Simulation summary

When Sn₃S₂Se (No. 12) ([001] axis strained uniaxially by +2%) is calculated with rev-vdW-DF2, the volume is 25.3 Å³ per atom. When Hg-1223 (HgBa₂Ca₂Cu₃O₈) (-0.5% (001) biaxial strain) is calculated with PET-OMAD-S (machine-learned potential), the volume is 14.5 Å³ per atom. We ran PBEsol on rock-salt CdS and found that its volume is 19.7 Å³ per atom. In the lab, CdS (F-43m) shows a volume of 24.81 Å³/atom (diffraction). When IrCo (P63/mmc) (+2.4% biaxial strain in the (0001) plane) is calculated with PBE (remark: not the ground state), the volume is 13.4 Å³ per atom. When LiIO₃ (No. 173) is calculated with PBE, the volume is 13.9 Å³ per atom. In the lab, LiIO3 (P63) shows a volume of 13.44 Å³/atom (diffraction). When Al₂NP (No. 156) is calculated with PET-OMat-S (machine-learned potential), the volume is 15.2 Å³ per atom. We ran r2SCAN on zinc-blende ZnO and found that its volume is 11.9 Å³ per atom. As measured, ZnO (P63mc) has a volume of 11.80 Å³/atom (diffraction). When Co₂NiSn₂S₂ (No. 12) is calculated with PBE, the volume is 16.2 Å³ per atom. We ran PBEsol on ScCu₂GaO₄ (No. 164) (P = 12 GPa) and found that its volume is 11.0 Å³ per atom. We ran r²SCAN+rVV10 on Nb₂Mo₂Se₅Te₃ (No. 6) and found that its volume is 23.5 Å³ per atom. We ran MACE-MPA-0 (machine-learned potential) on Ba₂HfRuO₆ (No. 225) ([001] axis strained uniaxially by -0.75%) and found that its volume is 14.0 Å³ per atom. We ran rVV10 on InBNP (No. 38) and found that its volume is 18.1 Å³ per atom. We ran PBEsol on C15 LaNi₂ (No. 227) (-1.5% (001) biaxial strain) and found that its volume is 15.6 Å³ per atom. In the lab, unstrained LaNi2 (Fd-3m) shows a volume of 16.80 Å³/atom (diffraction). When Au₂PtSnO₄ (No. 164) is calculated with WC, the volume is 14.9 Å³ per atom. When W2SSe3 (P3m1) (-2.4% biaxial strain in the (0001) plane) is calculated with GFN1-xTB (tight binding) (remark: doubtful: it relaxed to a cell whose proportions differ from the given one's by over 8%), the volume is 17.6 Å³ per atom. When MnCo₃ (No. 123) (-1% (001) biaxial strain) is calculated with PBEsol, the volume is 11.0 Å³ per atom.